DFT results

crystal; symmetry; case; theory; remark; result; experiment
Ga2CS; P3m1, No. 156; (0001)-plane biaxial strain: +1%; PBE; doubtful; "lattice parameter a 3.571 angstrom; mean nearest-neighbour distance 2.115 angstrom; minimum first-shell distance around S 2.383 angstrom; longest S–X distance (X = first-shell neighbor) 2.383 angstrom"; -
GaAlSb2; Cm, No. 8; (001)-plane biaxial strain: +1.6%; LDA; -; "lattice parameter a 16.25 angstrom; length of lattice vector b 4.369 angstrom; lattice constant c 10.14 angstrom; crystallographic density D_x 4.901 g/cm³; mean nearest-neighbour distance 2.641 angstrom; minimum first-shell distance around Sb 2.625 angstrom"; -
Fe2RuPd2Ni3; Pmm2, No. 25; -; PBE; -; "lattice parameter a 3.728 angstrom; length of lattice vector b 3.806 angstrom; lattice constant c 7.204 angstrom; crystallographic density D_x 9.775 g/cm³; mean nearest-neighbour distance 2.534 angstrom; minimum first-shell distance around Ni 2.477 angstrom"; -
GaScO3; R3c, No. 161; under uniaxial strain of -0.8% in the [11-20] direction; PBE; -; "lattice parameter a 5.233 angstrom; lattice constant c 13.99 angstrom; crystallographic density D_x 4.914 g/cm³; mean nearest-neighbour distance 1.976 angstrom; minimum first-shell distance around O 1.949 angstrom; longest O–X distance (X = first-shell neighbor) 2.192 angstrom"; -
Ga4Al2P5As; Pmm2, No. 25; at 2 GPa; PBEsol; -; "lattice parameter a 3.850 angstrom; length of lattice vector b 3.850 angstrom; lattice constant c 16.32 angstrom; crystallographic density D_x 3.863 g/cm³; mean nearest-neighbour distance 2.351 angstrom; minimum first-shell distance around Ga 2.344 angstrom"; -
Sc3In2N5; I4/mmm, No. 139; -; PBE; -; "lattice parameter a 3.244 angstrom; lattice constant c 23.03 angstrom; crystallographic density D_x 5.953 g/cm³; mean nearest-neighbour distance 2.249 angstrom"; -
In2GaSeS3; P3m1, No. 156; at 6 GPa; PBE+D3(BJ); -; "lattice parameter a 3.791 angstrom; lattice constant c 12.36 angstrom; crystallographic density D_x 5.124 g/cm³; mean nearest-neighbour distance 2.430 angstrom; minimum first-shell distance around In 2.483 angstrom; longest In–X distance (X = first-shell neighbor) 2.720 angstrom"; -
Tb2Mn14Ga3C2; P-1; -; PBE; -; "lattice parameter a 6.507 angstrom; length of lattice vector b 6.573 angstrom; lattice constant c 6.586 angstrom"; -
MgZnO2; Ima2, No. 46; -; PBEsol; -; "lattice parameter a 6.445 angstrom; length of lattice vector b 6.426 angstrom; lattice constant c 9.159 angstrom; crystallographic density D_x 4.261 g/cm³; mean nearest-neighbour distance 1.969 angstrom; minimum first-shell distance around O 1.960 angstrom"; -
CdZn5O6; P3m1; +0.5% biaxial strain in the (0001) plane; PBE; -; "lattice parameter a 3.348 angstrom; lattice constant c 16.29 angstrom; crystallographic density D_x 5.622 g/cm³; mean nearest-neighbour distance 2.016 angstrom; minimum first-shell distance around Cd 2.170 angstrom; longest Cd–X distance (X = first-shell neighbor) 2.249 angstrom"; -
CaZnCl4; -; nanosheet; PBE; -; "lattice parameter a 3.849 angstrom; length of lattice vector b 6.683 angstrom; mean nearest-neighbour distance 2.546 angstrom; geometric thickness (center to center of the outermost atoms) 2.838 angstrom; minimum first-shell distance around Cl 2.477 angstrom; longest Cl–X distance (X = first-shell neighbor) 2.745 angstrom"; -
KLaTi2O6; P4/mmm; -; LDA; -; "lattice parameter a 3.852 angstrom; lattice constant c 7.747 angstrom; crystallographic density D_x 5.342 g/cm³; mean nearest-neighbour distance 2.074 angstrom; minimum first-shell distance around La 2.618 angstrom; longest La–X distance (X = first-shell neighbor) 2.724 angstrom"; -
LiInTi2O6; R3; -; PBEsol; -; "lattice parameter a 5.108 angstrom; lattice constant c 14.28 angstrom; crystallographic density D_x 4.840 g/cm³; mean nearest-neighbour distance 1.910 angstrom"; -
Ti3MoN2; Imm2, No. 44; (001)-plane biaxial strain: -2%; PBE; -; "lattice parameter a 4.084 angstrom; length of lattice vector b 4.106 angstrom; lattice constant c 8.776 angstrom; crystallographic density D_x 6.039 g/cm³; mean nearest-neighbour distance 2.039 angstrom; minimum first-shell distance around Mo 2.051 angstrom"; -
PbGeS2; Pmc21, No. 26; under uniaxial strain of -0.5% in the [100] direction; rev-vdW-DF2; -; "lattice parameter a 3.904 angstrom; length of lattice vector b 4.291 angstrom; lattice constant c 11.13 angstrom; crystallographic density D_x 6.129 g/cm³; mean nearest-neighbour distance 2.508 angstrom; minimum first-shell distance around S 2.361 angstrom"; -
WCrS2Se2; P3m1, No. 156; -; rev-vdW-DF2; -; "lattice parameter a 3.181 angstrom; lattice constant c 12.57 angstrom; crystallographic density D_x 6.904 g/cm³; mean nearest-neighbour distance 2.403 angstrom"; -
TaWAs2; Pmm2; -1.5% uniaxial strain along [001]; PBEsol; -; "lattice parameter a 3.358 angstrom; length of lattice vector b 3.414 angstrom; lattice constant c 5.712 angstrom; crystallographic density D_x 13.05 g/cm³; mean nearest-neighbour distance 2.565 angstrom; minimum first-shell distance around Ta 2.578 angstrom"; -
PbAl2HfO6; P4/mmm, No. 123; at 6 GPa; PBE; -; "lattice parameter a 3.685 angstrom; lattice constant c 7.432 angstrom; crystallographic density D_x 8.813 g/cm³; mean nearest-neighbour distance 1.981 angstrom; average nearest-neighbor distance at the 12-coordinate Pb site 2.747 angstrom"; -
LuScTa2O8; C2, No. 5; (001)-plane biaxial strain: -3%; PBE; -; "lattice parameter a 6.666 angstrom; length of lattice vector b 10.52 angstrom; lattice constant c 5.037 angstrom; crystallographic density D_x 8.642 g/cm³; mean nearest-neighbour distance 1.959 angstrom; minimum first-shell distance around O 1.868 angstrom"; -
Sc2Ge2Te5; P-3m1, No. 164; under uniaxial strain of -0.5% in the [1-100] direction; rev-vdW-DF2; -; "lattice parameter a 4.155 angstrom; lattice constant c 17.08 angstrom; crystallographic density D_x 5.661 g/cm³; mean nearest-neighbour distance 2.913 angstrom; minimum first-shell distance around Te 2.840 angstrom; longest Te–X distance (X = first-shell neighbor) 3.065 angstrom"; -
Pb2RuSnO6; I4/m, No. 87; -; PBEsol; -; "lattice parameter a 5.603 angstrom; lattice constant c 8.188 angstrom; crystallographic density D_x 9.433 g/cm³; mean nearest-neighbour distance 2.114 angstrom"; -
ZrSi5N8; Pm, No. 6; (010)-plane biaxial strain: -1.5%; PBE; -; "lattice parameter a 7.712 angstrom; length of lattice vector b 3.026 angstrom; lattice constant c 7.763 angstrom; crystallographic density D_x 3.572 g/cm³; mean nearest-neighbour distance 1.747 angstrom; minimum first-shell distance around Si 1.679 angstrom"; -
HfTiNbN3; P3m1, No. 156; (0001)-plane biaxial strain: -0.8%; PBE; -; "lattice parameter a 3.099 angstrom; lattice constant c 7.665 angstrom; crystallographic density D_x 9.409 g/cm³; mean nearest-neighbour distance 2.178 angstrom; minimum first-shell distance around N 2.120 angstrom; longest N–X distance (X = first-shell neighbor) 2.236 angstrom"; -
Chevrel-phase LiMo6Se8; -; (0001)-plane biaxial strain: -4.5%; PBEsol; -; "lattice parameter a 9.080 angstrom; lattice constant c 11.76 angstrom; crystallographic density D_x 7.207 g/cm³; mean nearest-neighbour distance 2.533 angstrom; longest Se–X distance (X = first-shell neighbor) 2.724 angstrom; strain perpendicular to the (0001) plane 3.954 %"; -
hexagonal LiIO3; -; (0001)-plane biaxial strain: +2%; PBE; -; "lattice parameter a 5.633 angstrom; lattice constant c 5.278 angstrom; crystallographic density D_x 4.163 g/cm³; mean nearest-neighbour distance 1.888 angstrom; minimum first-shell distance around I 1.835 angstrom; longest I–X distance (X = first-shell neighbor) 1.835 angstrom"; "unstrained LiIO3 (α, P63): a = 5.481, c = 5.171 Å (single crystal); unstrained LiIO3 (α, hexagonal, P63): density = 4.5 g/cm³ (293 K)"
MgGd4Co; F-43m, No. 216; -; PBE+U; -; lattice parameter a 13.78 angstrom; -
BaSrNF; R3m, No. 160; -; PBEsol; -; "lattice parameter a 3.836 angstrom; lattice constant c 19.39 angstrom; crystallographic density D_x 5.202 g/cm³; mean nearest-neighbour distance 2.646 angstrom"; -
B27 FeB; -; (100)-plane biaxial strain: +1.2%; PBE; -; "lattice parameter a 5.330 angstrom; length of lattice vector b 2.983 angstrom; lattice constant c 4.042 angstrom; crystallographic density D_x 6.888 g/cm³; mean nearest-neighbour distance 1.975 angstrom; minimum first-shell distance around Fe 2.140 angstrom"; "FeB (Pnma): a = 5.493 Å (polycrystal, XRD, on the paper's own axes); unstrained FeB (Pnma): density = 6.75 g/cm³"
Ti2MoN3; Immm; at 4 GPa; r2SCAN; -; "lattice parameter a 2.970 angstrom; length of lattice vector b 4.248 angstrom; lattice constant c 9.116 angstrom; crystallographic density D_x 6.749 g/cm³; mean nearest-neighbour distance 2.094 angstrom; minimum first-shell distance around Ti 2.071 angstrom"; -
BiMn2SbO6; R3, No. 146; spin-restricted; PBEsol; -; "lattice parameter a 5.408 angstrom; lattice constant c 12.95 angstrom; crystallographic density D_x 8.148 g/cm³; mean nearest-neighbour distance 1.989 angstrom"; -
corundum-type In2O3; -; -; PBEsol; -; "lattice parameter a 5.502 angstrom; lattice constant c 14.50 angstrom; crystallographic density D_x 7.279 g/cm³; mean nearest-neighbour distance 2.125 angstrom"; a = 5.487, c = 14.51 Å (α, corundum), density = 7.31 g/cm³ (rhombohedral)
Mg2PBr; P3m1, No. 156; (0001)-plane biaxial strain: -3.6%; PBE; -; "lattice parameter a 3.843 angstrom; lattice constant c 6.914 angstrom; crystallographic density D_x 2.995 g/cm³; mean nearest-neighbour distance 2.545 angstrom; minimum first-shell distance around P 2.487 angstrom; longest P–X distance (X = first-shell neighbor) 2.579 angstrom"; -